In the lab, unstrained SiS2 (bulk chain structure of edge-sharing tetrahedra, Ibam) shows a highest zone-centre phonon of 630 cm⁻¹ (Raman). With DFT-PBE, we obtain for tetragonal silicon disulfide [I-42d] (-0.8% biaxial strain in the (001) plane) (remark: without LO-TO splitting) a maximum zone-center phonon frequency (no LO-TO splitting) of 527 cm^-1.
Calculations on calcium fluoride [Fm-3m] (+1.5% uniaxial strain along [110]) with PBE+D3(BJ) yield a min. optical phonon freq. at Γ (imag. as negative) of 231.7 cm^-1.
Calculations on a sheet of ordered PtS0.5Te0.5 with DFT-PBEsol (remark: doubtful) yield a WF of 4.6 eV.
With DFT-PBE, we obtain for AlBN2 [R3m] (+2% biaxial strain in the (0001) plane) a min. optical phonon freq. at Γ (imag. as negative) of 303.6 cm^-1.
With DFT (r2SCAN), we obtain for ordered Sc0.6In0.4N [I4/mmm] a Θ_D (elastic) of 675.8 K.
With DFT-PBEsol, we obtain for Nb2TiVO8 [C2/m] an electronic density of states near the Fermi level (within about 0.4 eV) of 0.462 states/eV per atom, a spin polarization P close to the Fermi level of 53.08 % and a largest on-site spin moment of 1.596 μB.
Calculations on ordered InSe0.5S0.5 [P-6m2] (+1.5% biaxial strain in the (0001) plane, other dimensions held) with PBEsol+D3(BJ) (remark: doubtful: it includes the strain energy of another functional's geometry) yield an E_strain of 14.56 meV atom⁻¹.
Measurements on unstrained GeTe (R3m) find an optical gap of 0.8 eV (crystalline, approximate absorption edge, probably Burstein-shifted above the true gap). Calculations on α-germanium telluride (-2.4% biaxial strain in the (10-10) plane, other dimensions held) with hybrid DFT (HSE06) (remark: doubtful: the step to a band edge, which was taken from another method's bands, may not hold here) yield a computed energy band gap of 0.2 eV.
Measurements on K2FeF5 (Pna21) find an ordered moment of 3 μB (for Fe, neutron diffraction). With PBE+U, we obtain for K2FeF5 [C2/m] a largest on-site spin moment of 4.400 μB.
With MACE-MPA-0 (machine-learned potential), we obtain for GdZnPO [R-3m] a volume per atom of 17 Å³ per atom.
When SnS2 (P-3m1) is measured, the smallest direct gap is 2.88 eV (CdI2 type (C6), direct transition, optical absorption). Calculations on 2H-tin disulfide [P-3m1] with PBE+D3(BJ) yield a computed lowest direct bandgap of 1.737 eV.
With DFT-PBE, we obtain for Ti4Mo2CN [P-3m1] a volume per atom of 13 Å³ per atom.